Simulation summary

formula & space group & system & theory & remark & result & experimental value \\
\hline
tetragonal AlAgMg$_2$Te$_4$ & I$\bar{4}$2m, tetragonal & - & r2SCAN+rVV10 & - & ΔE$_f$ -0.71 eV atom⁻¹ & - \\
monoclinic SnCsH & P2$_1$/m, monoclinic & - & BEEF-vdW & - & hole effective mass m$_h$* harmonically averaged over directions 1.425 m_e; Voigt–Reuss–Hill shear modulus 4.94 GPa; Hill-averaged Young's modulus 12.79 GPa; Poisson's ratio ν$_H$ in the Hill approximation 0.295; longitudinal sound velocity v$_l$ (polycrystalline) 2.113 km/s & - \\
rhombohedral UTlF$_6$ & R$\bar{3}$, rhombohedral & - & r2SCAN & - & ΔE$_f$ -3.44 eV atom⁻¹ & - \\
Cd2Zn4S5Te & P3 & -1.5% biaxial strain in the (0001) plane & PET-OMat-S (machine-learned potential) & - & atomic volume 23.0 A^3/atom & - \\
trigonal Ti$_2$SiMoC$_4$ & P3m1, trigonal & - & r2SCAN & - & ΔE$_f$ -0.11 eV atom⁻¹ & - \\
ScSbSe$_3$ & - & free-standing 2D crystal, +1.6% biaxial strain in its plane & PET-OMAD-S (machine-learned potential) & without LO-TO splitting & highest optical phonon frequency at Γ 261 1/cm & - \\
Mo4Ir & I4/m & - & PBEsol & - & bulk modulus 292 GPa & - \\
CrIn2Se2S2 & Imma & spins alternating (110) planes & r2SCAN & - & lattice parameter a 7.717 angstrom; b-axis length 7.717 angstrom; c 11.11 angstrom; mass per unit volume 5.061 g/cm3; mean NN distance 2.550 angstrom & - \\
monoclinic ReSnSSe$_3$ & Pm, monoclinic & - & rVV10 & - & ΔE$_f$ -0.22 eV atom⁻¹ & - \\
trigonal Pt$_2$CoTi$_3$Si$_3$ & P3m1, trigonal & -2% biaxial strain in the (0001) plane & r2SCAN & - & N(E) within ~0.2 eV of E$_F$ 0.479 states/eV per atom; ΔE vs. the undeformed cell 9.043 meV/atom; mean biaxial stress (tension positive) -4.424 GPa & - \\
monoclinic C$_2$H$_{10}$BN & P2$_1$/c, monoclinic & - & r2SCAN+rVV10 & - & conduction-band effective mass 1.55 m_e & - \\
MnFe3Ni3 & R3m & - & r2SCAN & - & net magnetic moment μ 2.00 μB per atom & - \\
Ti3Fe3CN5 & P3m1 & - & PET-OMat-S (machine-learned potential) & - & ΔE$_f$ -0.71 eV atom⁻¹ & - \\
rhombohedral Hg$_2$Cd$_3$STe$_4$ & R3m, rhombohedral & - & PBEsol & - & ΔE$_f$ -0.30 eV atom⁻¹ & - \\
orthorhombic Co$_6$Mn$_5$Ge & Immm, orthorhombic & - & PET-OMat-S (machine-learned potential) & - & Voigt–Reuss–Hill shear modulus 93.32 GPa; Hill-averaged Young's modulus 245.1 GPa; Poisson's ratio ν$_H$ in the Hill approximation 0.313; longitudinal sound velocity v$_l$ (polycrystalline) 6.390 km/s; v$_t$ (polycrystal) 3.333 km/s; Debye temperature Θ$_D$ from the average sound velocity 491.2 K & - \\
Ba2MnN3 & P-1 & - & PET-OMat-S (machine-learned potential) & - & bulk modulus 70 GPa & - \\
tetragonal Al$_8$PdIrFe$_6$ & I4/mmm, tetragonal & - & BEEF-vdW & doubtful: it includes the strain energy of another functional's geometry & ΔE$_f$ -0.47 eV atom⁻¹ & - \\
Nb3Se4 & P63/m & - & PBEsol & - & atomic volume 21.2 A^3/atom & volume = 21.48 Å³/atom (diffraction) \\
FePb & P6/mmm & spins parallel & r2SCAN & - & atomic volume 20.6 A^3/atom & - \\
monoclinic Zn$_4$IrMn & C2/m, monoclinic & +1.5% uniaxial strain along [100] & r2SCAN & - & net magnetic moment μ 0.00 μB per atom & - \\
RbCrSe2 & C2/c & - & PBEsol+DMFT & - & calculated band-gap energy 0.00 eV & - \\
K2TaNbO6 & Cm & +2% uniaxial strain along [001] & PBEsol & without LO-TO splitting & highest optical phonon frequency at Γ 822 1/cm & - \\
hexagonal InMo$_3$O$_9$ & P6mm, hexagonal & +2.4% uniaxial strain along [0001] & r2SCAN & - & mean ε$_{trans}$ -0.309 % & - \\
LaScCu2O4 & P-3m1 & - & GAM & doubtful & hole effective mass m$_h$* harmonically averaged over directions 1.718 m_e & - \\
trigonal RhIrBaO$_6$ & P$\bar{3}$1c, trigonal & - & PBEsol+DMFT & - & largest lasting magnetic moment of any d shell in the paramagnetic regime 0.000 Bohr magnetons; max. instantaneous d moment 1.281 Bohr magnetons; quasiparticle mass renormalization 1.013 & - \\
monoclinic C$_7$H$_3$F$_2$P & P2$_1$/m, monoclinic & - & r2SCAN+D4 & - & ΔE$_f$ -0.17 eV atom⁻¹ & - \\
rhombohedral Al$_2$Ga$_3$N$_4$P & R3m, rhombohedral & +2.4% uniaxial strain along [0001], other dimensions held & PET-OMAD-S (machine-learned potential) & - & ΔE vs. the undeformed cell 7.065 meV/atom; uniaxial stress (+ tensile, − compressive) 7.400 GPa & - \\
C4H12Si & Pnma & at 6 GPa & r2SCAN+D3(BJ) & - & conduction-band effective mass 0.61 m_e & - \\
monoclinic Cd$_8$S$_6$TeSe & Pm, monoclinic & - & PBEsol & doubtful: the gap is so narrow that the bands may be crossed or inverted & calculated direct band gap 0.088 eV & - \\
CoSn4 & Ccce & on the lattice of AuSn4 & HSE06 & - & N(E) within ~0.2 eV of E$_F$ 0.465 states/eV per atom & - \\
monoclinic Ni$_8$PtFeMn$_2$ & Cm, monoclinic & +1.6% biaxial strain in the (100) plane & PET-OMat-S (machine-learned potential) & - & ΔE vs. the undeformed cell 6.176 meV/atom; mean biaxial stress (tension positive) 5.153 GPa & - \\
tetragonal CdGaFe$_6$ & P4/mmm, tetragonal & - & WC & - & N(E) within ~0.2 eV of E$_F$ 0.660 states/eV per atom; degree of spin polarisation around E$_F$ -67.30 %; maximum spin magnetic moment on a single atom 2.611 Bohr magnetons & - \\